DFT results

At the r²SCAN level, V$_{4}$Mo in #87 shows a ρ of 7.237 g/cm^3, a mean distance to the closest neighbouring atom of 2.601 Å, an a-axis length of 6.745 Å, a c-axis length of 3.023 Å and an average distance from Mo to its 8 nearest neighbors of 2.602 Å.

At the GGA-PBEsol level, NiCoV$_{2}$Si$_{2}$ in #164 (2/2 SL) shows a volume of 11.6 Å³ per atom.

At the HSE level, VSc$_{2}$PO$_{8}$ in #13 (2/2 SL) shows an average distance from V to its 4 nearest neighbors of 1.692 Å and an average distance from P to its 4 nearest neighbors of 1.534 Å.

According to HSE, CoPtO$_{2}$ delafossite has a theoretical E$_{gap}$ of 0.00 eV. When it is measured, the band gap is 0 eV (delafossite 3R, metallic, no gap).

At the HSE level, ZnCN2 in R-3m shows an optical transition energy (median) of 8.521 eV.

At the GGA-PBEsol level, tetragonal BaTiO3 in P4mm shows a volume of 12.7 Å³ per atom. As measured, it has a volume of 12.81 Å³/atom (298 K, diffraction).

At the r²SCAN level, SnCu$_{2}$MgSe$_{2}$S$_{2}$ in #16 (2/2 SL) shows a ρ of 4.603 g/cm^3, a mean distance to the closest neighbouring atom of 2.380 Å, an a-axis length of 5.561 Å, a lattice constant b of 5.646 Å, a c-axis length of 11.31 Å and an average distance from S to its 4 nearest neighbors of 2.381 Å.

According to r²SCAN, CuHf in #129 has a mean density of states in a window of roughly ±0.4 eV centred on E$_{F}$ of 0.504 states/eV per atom.

At the r²SCAN level, Co$_{2}$Mo$_{2}$WTaTi$_{2}$ in #25 (2/2 SL) (remark: doubtful) shows an enthalpy of formation of -0.04 eV per atom.

According to LDA, AlIrBe$_{4}$ in #216 has an optical transition energy (median) of 3.624 eV.

At the MACE-MPA-0 (machine-learned potential) level, AgCuPd$_{4}$Fe$_{2}$ in #123 (1/1 SL) shows an enthalpy of formation of -0.09 eV per atom.

According to WC, ordered Mo$_{0.5}$W$_{0.5}$B$_{2}$ in #160 (1/1 SL) (remark: doubtful: it includes the strain energy of another functional's geometry) has an enthalpy of formation of -0.46 eV per atom.

According to PET-OMAD-S (machine-learned potential), MgAl2Se2S2 in P-4 (2 + 2 superlattice) has an enthalpy of formation of -1.07 eV per atom.

At the r²SCAN level, TaZrC$_{2}$ in #166 (1/1 SL) shows a mean density of states in a window of roughly ±0.4 eV centred on E$_{F}$ of 0.261 states/eV per atom, a G$_{VRH}$ of 208.4 GPa, a Young's modulus E in the Hill approximation of 502.2 GPa, a ν (Hill average) of 0.205, a longitudinal wave velocity of the polycrystalline aggregate of 7.396 km/s and a speed of sound (shear waves, polycrystal) of 4.508 km/s.

At the vdW-DF3-opt1 level, Pd2Al in I4/mcm shows a theoretical E$_{gap}$ of 0.00 eV.

At the LDA level, Al$_{4}$IrCu in #123 (1/1 SL) shows a volume of 15.9 Å³ per atom.

At the r²SCAN level, Ga$_{4}$Pd$_{2}$La$_{2}$SiGe in #31 (2/2 SL) (remark: doubtful: the cells may differ in a second way, such as a distortion that only some of them made, so their differences needn't come from the stated change) shows a volume of 19.3 Å³ per atom.

According to MS2, ScRh2NiC in P4/mmm has a mean density of states in a window of roughly ±0.4 eV centred on E$_{F}$ of 0.576 states/eV per atom.

According to GGA-PBEsol, RuTa in #129 has a mean density of states in a window of roughly ±0.4 eV centred on E$_{F}$ of 0.878 states/eV per atom.

According to mBEEF, ZrHfCSi in #6 has a mean density of states in a window of roughly ±0.4 eV centred on E$_{F}$ of 0.311 states/eV per atom.

At the GGA-PBEsol level, rock-salt InAs shows a volume of 22.6 Å³ per atom. Measurements on InAs (F-43m) find a volume of 27.79 Å³/atom (diffraction).

At the r²SCAN level, Sn$_{4}$CoOs in #97 (remark: doubtful: it includes the strain energy of another functional's geometry) shows an enthalpy of formation of 0.12 eV per atom.

At the r2SCAN-L level, antiperovskite Lu3AlC in Pm-3m (remark: doubtful: it includes the strain energy of another functional's geometry) shows an enthalpy of formation of -0.56 eV per atom.

According to r²SCAN, Ag$_{2}$CaSrP$_{2}$ in #164 (remark: doubtful) has an electron band mass of 0.98 m₀.